formula; space group; system; observed; method; remark; result
Re2Al; I4/mmm; -; -; r²SCAN; -; "mass per unit volume 15.57 g/cm³; energy relative to the most stable decomposition products -67 meV per atom; cohesive energy 6.53 eV atom⁻¹; Fermi-level density of states 0.46 per eV per atom"
Co3CuN; Pm-3m; -; -; r²SCAN; -; magnetization M 0.99 μ_B/atom
Pb2ZnF6; Cmce; -; -; r²SCAN; -; "mass per unit volume 8.02 g/cm³; energy relative to the most stable decomposition products -6 meV per atom; cohesive energy 3.95 eV atom⁻¹"
BiTaO4 (bismuth tantalate); I41/amd; -; -; r²SCAN; -; magnetization M 0.00 μ_B/atom
rhombohedral BiAlO3; R3c; -; density 8.201 g/cm³ (perovskite, from unit-cell volume); r²SCAN+rVV10; -; "mass per unit volume 8.59 g/cm³; energy relative to the most stable decomposition products 29 meV per atom; cohesive energy 5.29 eV atom⁻¹"
α-tin; -; -; volume 34.19 Å³/atom (diffraction); r²SCAN; -; atomic volume 35.4 Å^3/atom
CdVO3; Cmcm; -; -; HSE; -; computed band gap 3.26 eV
Co2(PO4)(OH); Cc; -; -; r²SCAN; -; "largest site-resolved magnetic moment 2.55 μ_B; magnetic polarization J 0.00 T; magnetic energy difference ΔE = E_other − EFM (lowest-energy other order) -20.7 meV per magnetic atom"
Y2CrVO8; F222; -; -; r²SCAN+U; the magnetic order is undecided; magnetization M 0.08 μ_B/atom
CaGeO3 (calcium metagermanate); R-3; -; CaGeO3 (triclinic, P-1): formation enthalpy -1285.3 kJ/mol (298 K); r²SCAN; -; formation enthalpy -2.45 eV atom⁻¹
LiAuCl2; R-3m; gap: HSE06, wavelength: 589, thickness: 500; -; an independent-particle absorption spectrum with spin-orbit coupling (PBE, with HSE06's shift); -; "computed SOC-included offset of the absorption edge above Eg 0.88 eV; polarization anisotropy of the absorption onset with spin-orbit coupling 0.11 eV; absorption coefficient α at λ = 589 nm (SOC included) 0.00 per μm; solar cell efficiency limit η_max at 500 nm absorber thickness including spin-orbit interaction 0.0 %; n(589 nm) with SOC 2.10; double refraction at a wavelength of 589 nm with spin-orbit effects included 0.168"
KOsCl6; F-43m; -; -; r²SCAN+rVV10; -; magnetization M 0.00 μ_B/atom